r²SCAN run on MgW3N4 (Pm-3m) finished: site magnetic moment (max.) = 0.22 μB, magnetic polarization J = 0.00 T, magnitude of the spin polarisation P at the Fermi energy = 0.00 %, energy change from FM to the most stable non-FM ordering = -5 meV per magnetic atom
r²SCAN run on G-La₂Si₂O₇ (P2₁/c) finished: bulk modulus = 88 GPa
HSE06 run on NaCaAsO₄ (Pnma) finished: calculated bandgap = 5.71 eV
G0W0 with spin-orbit coupling run on Ge₂Te₃ (C2/m) finished: calculated bandgap = 1.39 eV
r²SCAN run on LuGaO₃ (P6₃cm) finished: atomic volume = 11.8 Å³/atom
r2SCAN+rVV10, harmonic run on Sr2ZnGe2OS6 (P-421m) finished: r2SCAN+vdW rms vibrational amplitude of Ge per Cartesian direction at 298 K = 0.0877 Å
r²SCAN run on Bi₂TeO₆ (Cmce) finished: crystallographic density Dx = 8.81 g cm⁻³, energy above the convex hull of competing phases = 8 meV atom⁻¹, E_coh per atom = 3.91 eV per atom
r²SCAN run on YScO2 (R-3m), (01-12) surface finished: specific surface energy = 0.91 J/m²
r2SCAN+rVV10 run on Ta₄N₅ (I4/m) finished: atomic volume = 11.1 Å³/atom
r²SCAN run on Er₆C₃Te₂ (P3̄m1) finished: electrical resistivity at 300 K = 97.3 micro-ohm cm
r2SCAN+U run on Li₂CoF₄ (Imma) (remark: the magnetic order is undecided) finished: site magnetic moment (max.) = 2.62 μB, magnetic polarization J = 0.00 T, energy change from FM to the most stable non-FM ordering = 0.0 meV per magnetic atom
r2SCAN+DMFT at 600 K with a fixed double counting, paramagnetic, with an assumed rate for phonons run on CrCo₆Ga₅ (Cmmm) finished: ρ_DMFT(600 K) = 151.1 micro-ohm cm, paramagnetic-state thermoelectric power at 600 K from dynamical mean-field theory = -25 uV/K
r²SCAN run on AgBe₂GaS₄ (I4̄2m) finished: crystallographic density Dx = 3.79 g cm⁻³, energy above the convex hull of competing phases = 75 meV atom⁻¹, E_coh per atom = 3.99 eV per atom
r²SCAN run on V₃MoO₆ (R3) finished: crystallographic density Dx = 5.56 g cm⁻³, energy above the convex hull of competing phases = 34 meV atom⁻¹, E_coh per atom = 6.09 eV per atom
r²SCAN run on Bi₆NpO₁₂ (R3̄) finished: atomic volume = 16.3 Å³/atom
a thermal average over PBEsol's bands (fitted to HSE06's, with spin-orbit coupling) run on SnP2S6 (R3) finished: HSE06 hole conductivity mass m*_cond = 1.138 mₑ
r²SCAN run on ErMoO₄Br (P1̄), (0 1 1̄) surface finished: specific surface energy = 0.46 J/m²
r²SCAN run on PbTi(BO3)2 (R-3), (0001) surface finished: specific surface energy = 0.40 J/m²
r2SCAN+rVV10 run on SrTa₂O₆ (C2/c) finished: magnetic moment = 0.00 μ_B/atom
r²SCAN run on AlB2-type NbB₂ (P6/mmm) finished: formation energy = -0.75 eV per atom [lab value: formation enthalpy -180 kJ/mol (give or take 0.016, one of five measurements, from −0.60 to −0.85 eV, at 298 K)]
strained cells' levels (r2SCAN, without spin-orbit coupling) run on AgCuAl2S4 (I-42m) finished: hole deformation potential = 0.9 eV
r²SCAN run on ZrMo₇ (Im3̄m) finished: modulus of rigidity (G) = 104 GPa, tensile modulus = 273 GPa
r²SCAN run on Li₃Ir (Pnma) finished: crystallographic density Dx = 6.28 g cm⁻³, energy above the convex hull of competing phases = 54 meV atom⁻¹, E_coh per atom = 3.11 eV per atom, D(EF) = 0.23 per eV per atom
r²SCAN run on MnAl₃ (P6₃/mmc) finished: bulk modulus = 94 GPa